With DFT (PBE), we obtain for CdGeNAs [P3m1] (at 1 GPa) a change in volume of -1.402 %.
Calculations on Mn2NiZnAl4 [Pmmm] with DFT (PBE) yield a longest distance from Mn to its first shell of neighbours of 2.808 Å.
Calculations on L12 Pt3Sn [Pm-3m] (at 8 GPa) with DFT (LDA) yield a volume of 15.2 Å³ per atom. In the lab, Pt3Sn (Pm-3m) at ambient pressure shows a volume of 16.00 Å³/atom (diffraction).
Calculations on Pb2AlNbO6 [P4/mmm] with HSE06@PBE yield a theoretical band gap of 2.48 eV.
Calculations on TaW2MoSe8 [Pmm2] with PBE+D3(BJ) yield a volume of 20.1 Å³ per atom.
Calculations on HgCl [I4/mmm] (+2% biaxial strain in the (100) plane) with r²SCAN+D3(BJ) (remark: doubtful) yield a mean distance to the nearest neighbour of 2.477 Å and a shortest distance from Hg to its first shell of neighbours of 2.477 Å.
Calculations on Ge4S3Se5 [C2] (+2% biaxial strain in the (001) plane) with DFT (PBE) (remark: doubtful) yield an electron effective mass of 0.41 electron masses.
With DFT (PBE), we obtain for Li2TaNbO6 [R3] (R3 order with 70% unlike pairs) a theoretical band gap of 3.57 eV.
Calculations on MgCdZn2Te4 [Pm] with DFT (PBE) yield a density of 5.019 g/cm³, a mean distance to the nearest neighbour of 2.715 Å, a lattice constant a of 7.412 Å, a lattice constant b of 4.482 Å, a lattice constant c of 7.747 Å and a β of the conventional cell of 90.01 °.
With vdW-DF-cx, we obtain for Cs2PbSnCl6 [P4/mmm] (+0.75% shear strain between [110] and [001]) an electron effective mass of 0.24 electron masses.
With DFT (LDA), we obtain for Tl2ZnBr4 [P21] a formation energy of -1.05 eV per atom.
With PW91, we obtain for NaLiNb2O6 [R3] (+0.5% biaxial strain in the (0001) plane) (remark: doubtful: the k-points may have missed a band edge, or a crossing of bands) an electron effective mass of 1.24 electron masses.
With MACE-MPA-0 (machine-learned potential), we obtain for Ca2MgPbGe2 [P-4m2] (+2.4% biaxial strain in the (110) plane) a volume of 29.1 Å³ per atom.
Calculations on Fe2SSe [P4mm] with HSE03 (remark: doubtful) yield a theoretical band gap of 0.00 eV.
With DFT (r2SCAN), we obtain for AgTlS [Pnma] a density of 7.838 g/cm³, a mean distance to the nearest neighbour of 2.723 Å, a lattice constant a of 9.211 Å, a lattice constant b of 4.400 Å, a lattice constant c of 7.199 Å and a mean distance from the S site to its 4 nearest neighbours of 2.671 Å.
With DFT (PBE), we obtain for Na2KScF6 [Fm-3m] a volume of 18.1 Å³ per atom.